[MS2, Reuss's bound, as under hydrostatic pressure] sylvanite AgAuTe4: compression modulus = 30 GPa [observed: bulk modulus 41.1 GPa (low-pressure monoclinic P2/c, single crystal, 300 K, high-pressure XRD)]